First-principles data

RuFe5Pt2 (space group Cmmm) by r2SCAN meta-GGA (remark: doubtful: it includes the strain energy of another functional's geometry) => formation energy -0.09 eV/atom
zinc germanium dinitride (space group R3m), +1.6% biaxial strain in the (0001) plane by DFT-LDA => volume 11.5 Å³/atom [measured: unstrained ZnGeN2 (Pna21): volume 11.40 Å³/atom (diffraction)]
NaLaGe2O6 (space group I-42m) by MACE-MPA-0 (machine-learned potential) => lowest optical phonon at the zone centre (negative if imaginary) -82.12 cm⁻¹
rock salt yttrium monosulphide by optB88-vdW => density of states within about 0.2 eV of the Fermi level 0.443 states/eV per atom, mean Fermi velocity 9.067 10⁵ m/s, shear modulus (Hill average) 45.87 GPa, Young's modulus (Hill average) 119.3 GPa, elastic constant C11 250.8 GPa, elastic constant C12 24.57 GPa [measured: shear modulus 48.88 GPa (single crystal, isotropic average of ultrasonic single-crystal elastic constants), Young's modulus 125.5 GPa (single crystal, isotropic average of ultrasonic single-crystal elastic constants), C11 250 GPa, C12 20 GPa]
Ru4Ir3 (space group P3m1), +0.75% uniaxial strain along [11-20] by DFT-LDA => density of states within about 0.4 eV of the Fermi level 0.880 states/eV per atom
Sc2LuAlO6 (space group P-6m2) by HSE03 => calculated band gap 5.01 eV
B2 nickel monoaluminide, -1% uniaxial strain along [110] by PET-OMat-S (machine-learned potential) => energy relative to the unstrained cell 0.713 meV/atom, uniaxial stress, positive in tension -1.900 GPa
PdTaNbS6, sheet, +1% biaxial strain in its plane by DFT (PBEsol) => work function 5.60 eV
ordered GaSe0.5S0.5 (space group P-6m2), -3.6% biaxial strain in the (0001) plane by HSE06@PBE => calculated smallest direct gap 3.016 eV
CaMnSb2 (space group I4/mmm), at 8 GPa by r2SCAN meta-GGA => volume 22.7 Å³/atom
Li2AuGe (space group F-43m), +1.6% uniaxial strain along [001] by DFT (PBEsol) => density 8.094 g/cm³, mean distance to the nearest neighbour 2.663 Å, shortest distance from Au to its first shell of neighbours 2.663 Å, longest distance from Au to its first shell of neighbours 2.663 Å, mean transverse strain -0.666 %
TiIn (space group P-6m2) by DFT (PBEsol) => density of states within about 0.2 eV of the Fermi level 1.478 states/eV per atom, mean Fermi velocity 2.502 10⁵ m/s, spin polarisation near the Fermi level -12.10 %, largest spin moment on one atom 0.159 μB
tetradymite-type Sb2SeTe2, +1% biaxial strain in the (0001) plane by MACE-MPA-0+D3(BJ) (machine-learned potential) => energy relative to the unstrained cell 0.983 meV/atom, mean in-plane stress, positive in tension 0.519 GPa
In4NPAs2 (space group Cm), -1% biaxial strain in the (001) plane by DFT (PBE) => volume 24.6 Å³/atom
pyrochroite MnH2O2 (space group P-3m1) by revTPSS (remark: not the ground state) => electron effective mass 0.38 m_e
chalcopyrite BeSnAs2, +0.5% uniaxial strain along [110] by PET-OMAD-S+D3(BJ) (machine-learned potential) => lowest optical phonon at the zone centre (negative if imaginary) 69.75 cm⁻¹
GaY2BN4 (space group P3m1) by DFT (PBE) => electron effective mass 0.21 m_e
W3MoS4Se4 (space group Cm), +4.5% shear strain between [001] and [010] by GFN1-xTB (tight binding) => calculated band gap 1.32 eV
theta-Ga2Cu by DFT (PBE) => density of states within about 0.2 eV of the Fermi level 0.354 states/eV per atom
ordered In0.6Ga0.4N (space group Cm) by HSE06@PBE => calculated smallest direct gap 1.121 eV
ZrTaCN (space group P4/mmm) by MACE-MPA-0 (machine-learned potential) => lowest optical phonon at the zone centre (negative if imaginary) 129.9 cm⁻¹
boron nitride, sheet by DFT (PBEsol) => ionization potential 5.90 eV
Pb2OS (space group R-3m) by DFT (PBEsol) => density of states within about 0.2 eV of the Fermi level 0.020 states/eV per atom
BaScBO3F2 (space group P-62c) by SevenNet-0 (machine-learned potential) => lowest optical phonon at the zone centre (negative if imaginary) 59.73 cm⁻¹
Y2Re2AlSb (space group Amm2) by DFT (PBE) (remark: doubtful: it includes the strain energy of another functional's geometry) => formation energy -0.26 eV/atom
CuNiO4, sheet by DFT (PBEsol) => work function 7.50 eV
cubic cupric chromite by revTPSS => largest spin moment on one atom 2.627 μB [measured: CuCr2O4 (Fddd): ordered moment 2.61 μB (for Cr, 2 K, neutron powder diffraction)]
MnFe (space group Pm-3m) by MS2 => magnetic moment 1.53 μB/atom
CsCl-type LiAu (space group Pm-3m), +1.5% shear strain between [001] and [110] by PBE+D3(BJ) => density of states within about 0.2 eV of the Fermi level 0.265 states/eV per atom, energy relative to the unstrained cell 0.564 meV/atom, shear stress 0.818 GPa
Li2GeWO6 (space group R-3), +2.4% biaxial strain in the (10-10) plane by DFT (PBE) => volume 10.2 Å³/atom
NbTi3Si8 (space group Pmm2), +1% uniaxial strain along [100] by DFT (PBEsol) => longest distance from Si to its first shell of neighbours 3.073 Å, mean transverse strain -0.277 %
SnOS (space group P213) by CHGNet 0.3.0 (machine-learned potential) => longitudinal speed of sound in a polycrystal 5.179 km/s, transverse speed of sound in a polycrystal 2.496 km/s, elastic Debye temperature 330.2 K